First-principles data

Calculations on B6 Ba8 Eu1 N12 [Pm-3m, #221] with PBE+U yield a lattice constant a of 7.999 Å.
Calculations on 1T-HfS2 [P-3m1] (+2% uniaxial strain along [1-100], other dimensions held) with PBE+D3(BJ) yield a mean distance to the nearest neighbour of 2.539 Å, a shortest distance from Hf to its first shell of neighbours of 2.539 Å and a longest distance from Hf to its first shell of neighbours of 2.554 Å.
Calculations on cubic perovskite CaMoO3 with PBE yield a lowest optical phonon at the zone centre (negative if imaginary) of -68.01 cm⁻¹.
Calculations on ordered Sc0.75In0.25N [C2/m, #12] (under uniaxial strain of +1.5% in the [001] direction) with r2SCAN yield a calculated smallest direct gap of 1.310 eV.
With rigid-ion Morse (force field), we obtain for MgGeO3 [Cm] (+0.5% uniaxial strain along [100]) an energy relative to the unstrained cell of 0.112 meV/atom and a uniaxial stress, positive in tension of 0.650 GPa.
Calculations on Ti3Zn [Pmm2] (+0.75% biaxial strain in the (001) plane) with PBEsol yield a lattice constant a of 2.800 Å, a lattice constant b of 4.692 Å, a lattice constant c of 4.858 Å, a density of 5.437 g/cm³, a mean distance to the nearest neighbour of 2.770 Å and a shortest distance from Zn to its first shell of neighbours of 2.748 Å.
With AM05, we obtain for MgCd2ZnO4 [P3m1] a mean electron effective mass of 0.11 electron masses.
Calculations on O2 Tb1 [Fm-3m, #225] (cell parameters taken from PrO2) with LAK yield a net magnetic moment of 2.33 μB per atom.
With mBJ, we obtain for ordered SnS1.5Se0.5 [Imm2, #44] a calculated smallest direct gap of 1.466 eV.
With MACE-MPA-0 (machine-learned potential), we obtain for Mo3 N4 Ta3 [P4mm, #99] (under +6.75% shear between [001] and [110]) an energy relative to the unstrained cell of 10.69 meV/atom and a shear stress of 4.438 GPa.
With rigid-ion Morse (force field), we obtain for Ge1 Li2 O3 [Cmc21, #36] (biaxially strained by -0.5% in the (010) plane) an energy relative to the unstrained cell of 0.224 meV/atom and a mean in-plane stress, positive in tension of -0.641 GPa.
With HSE06, we obtain for Au1 Bi1 Te2 [P3m1, #156] a calculated band gap of 0.00 eV.
Calculations on ordered In0.5Ga0.5As [Pmm2, #25] with PBEsol yield a volume of 25.4 Å³ per atom.
With r²SCAN+D3(BJ)-ATM, we obtain for rutile GeO2 [P42/mnm] (at 10 GPa) a static dielectric constant of 11.6. Experimentally, GeO2 (P42/mnm) at ambient pressure has a static permittivity of 14.5 (single crystal, in the basal plane, infrared reflectance).
Calculations on As5 La1 Y4 [R-3m, #166] with SevenNet-0 (machine-learned potential) yield an elastic constant C44 of 43.10 GPa.
With r2SCAN, we obtain for ordered Hf0.5Ti0.5TaO4 [Pm, #6] (pressurized to 8 GPa) a lattice constant a of 4.741 Å, a lattice constant b of 3.034 Å, a lattice constant c of 9.473 Å, a density of 8.728 g/cm³, a mean distance to the nearest neighbour of 1.977 Å and a mean distance from the Ta site to its 6 nearest neighbours of 2.022 Å.